First-principles data

We ran r²SCAN on hexagonal Ga5CuZr3 (space group P-62m) and found that its ΔE_f is -0.54 eV atom⁻¹.
We ran r²SCAN on orthorhombic Sb2O5 (space group Fdd2) (-2% isotropic strain within the (001) plane) and found that its V/N is 14.3 Å3/atom. In experiments on unstrained Sb2O5 (C2/c), the volume is 11.37 Å³/atom (diffraction).
When orthorhombic Co2Cr (space group Immm) is calculated with GGA-PBEsol (remark: doubtful), the D(E) averaged from about 0.4 eV below to about 0.4 eV above E_F is 1.382 states/eV per atom.
We ran GAM on NaHgSbO4 (space group I-4) (remark: doubtful) and found that its directional harmonic mean hole mass ⟨1/m_h*⟩⁻¹ is 5.087 m₀.